{"compound": "Hf2C", "space_group": "P-3m1", "method": "vdW-DF3-opt2", "volume per atom [Å^3/atom]": 16}
{"compound": "U2PdC2", "space_group": "I4/mmm, no. 139", "method": "PBEsol", "incompressibility [GPa]": 171}
{"compound": "Rh5Ge", "space_group": "C2/m, no. 12", "system": "(001) in-plane biaxial strain of -3%", "method": "r²SCAN", "volume per atom [Å^3/atom]": 13}
{"compound": "Ti2PtNiSi2", "space_group": "R3m, no. 160", "method": "HSE06", "calculated VBM–CBM gap [eV]": 1.3}
{"compound": "TiVRh", "space_group": "P2/c, no. 13", "system": "(001) in-plane biaxial strain of +1.5%", "method": "r2SCAN+SOC", "mean density of states in a window of roughly ±0.4 eV centred on EF [states/eV per atom]": 0.991}
{"compound": "Ba2TiSTe2Se", "space_group": "Immm, no. 71", "method": "MS-PBEl", "calculated VBM–CBM gap [eV]": 0.0}
{"compound": "LaLu2Ni4Zn2", "space_group": "C2/m, no. 12", "method": "PBEsol", "volume per atom [Å^3/atom]": 17}
{"compound": "Ba2LiO2F", "space_group": "R-3m, no. 166", "method": "PBEsol", "remark": "without LO-TO splitting", "highest optical phonon frequency at Γ [cm^-1]": 797}
{"compound": "Rh10TiGe5", "space_group": "Pm, no. 6", "method": "HSE06", "calculated VBM–CBM gap [eV]": 0.0}
{"compound": "Sc8Ge2N2Se3S", "space_group": "C2/m", "method": "r²SCAN", "volume per atom [Å^3/atom]": 18}
{"compound": "CuO", "space_group": "P4/nmm", "method": "rev-vdW-DF2", "calculated VBM–CBM gap [eV]": 0.0}
{"compound": "ZnIn2GeAs4", "space_group": "I-42m, no. 121", "method": "r²SCAN", "remark": "doubtful: the gap is so narrow that the bands may be inverted", "hole eff. mass (directional harmonic avg.) [m_e]": 0.052}
{"compound": "LiVPtHg", "space_group": "F-43m, no. 216", "method": "PBEsol", "incompressibility [GPa]": 151}
{"compound": "Re3S4Te2", "space_group": "P3m1", "method": "rev-vdW-DF2", "mean density of states in a window of roughly ±0.2 eV centred on EF [states/eV per atom]": 0.834}
{"compound": "LaAlP2O6", "space_group": "R-3m, no. 166", "system": "at 15 GPa", "method": "r²SCAN", "volume per atom [Å^3/atom]": 11}
{"compound": "BaC2", "space_group": "C2/m, no. 12", "method": "MS2", "average electron effective mass [m_e]": 0.57}
{"compound": "Pd7Cd", "space_group": "Fm-3m, no. 225", "method": "r2SCAN+D3(BJ)", "volume per atom [Å^3/atom]": 15}
{"compound": "rutile SnO2", "system": "uniaxial strain ε = -0.8% along [110]", "method": "PET-MAD-S 1.6 (machine-learned potential)", "energy relative to the unstrained structure [meV atom⁻¹]": 0.884, "uniaxial stress σ (positive in tension) [GPa]": -2.937}
{"compound": "NbMoCu2Al4", "space_group": "C222, no. 21", "method": "HSE06", "remark": "doubtful: it includes the strain energy of another functional's geometry", "ΔEf [eV/atom]": -0.2}
{"compound": "Ba3CaHf2Se8", "space_group": "P-3m1, no. 164", "method": "GW (G0W0 from HSE06)", "calculated VBM–CBM gap [eV]": 3.3}
{"compound": "Ge5Si4C3", "space_group": "Pm, no. 6", "system": "applied [001]–[010] shear of +1.8%", "method": "LDA", "mean density of states in a window of roughly ±0.4 eV centred on EF [states/eV per atom]": 0.095}
{"compound": "MoMnFeAl", "space_group": "F-43m, no. 216", "method": "vdW-DF-C09", "lowest zone-centre optic mode frequency (negative when imaginary) [cm^-1]": 216.4}
{"compound": "PdSiSe3", "space_group": "C2/m, no. 12", "system": "uniaxial strain ε = +1% along [100]", "method": "r2SCAN+rVV10", "calculated minimum vertical band gap [eV]": 1.422}
{"compound": "half-Heusler ZrIrAs", "method": "r²SCAN", "volume per atom [Å^3/atom]": 19}
{"compound": "AgTi4", "space_group": "R-3m, no. 166", "method": "PBEsol", "calculated VBM–CBM gap [eV]": 0.0}
{"compound": "InAlB2N4", "space_group": "P3m1, no. 156", "method": "r²SCAN", "hole eff. mass (directional harmonic avg.) [m_e]": 0.691, "median of the optical transition energies [eV]": 8.521}
{"compound": "W2RuPt", "space_group": "P4/mmm, no. 123", "method": "PBEsol", "remark": "doubtful", "mean density of states in a window of roughly ±0.2 eV centred on EF [states/eV per atom]": 0.477}
{"compound": "Hf3TiO2", "space_group": "C2/m, no. 12", "method": "PBEsol", "remark": "without LO-TO splitting", "highest optical phonon frequency at Γ [cm^-1]": 474}
{"compound": "NbNiSi3", "space_group": "Cmmm, no. 65", "system": "uniaxial strain ε = -1.6% along [001]", "method": "r2SCAN+rVV10", "volume per atom [Å^3/atom]": 14}
{"compound": "AgAuNiSn", "space_group": "P3m1, no. 156", "method": "AM05", "volume per atom [Å^3/atom]": 17}
{"compound": "Pu3Ga", "space_group": "P4mm, no. 99", "method": "PBEsol", "ΔEf [eV/atom]": -0.5, "experimental value": "Pu3Ga (Pm-3m): formation enthalpy -158.2 kJ/mol, or -0.4098 eV/atom (solution calorimetry)"}
{"compound": "PtTa2Te6", "space_group": "C2/m, no. 12", "method": "HSE12s", "calculated VBM–CBM gap [eV]": 0.0}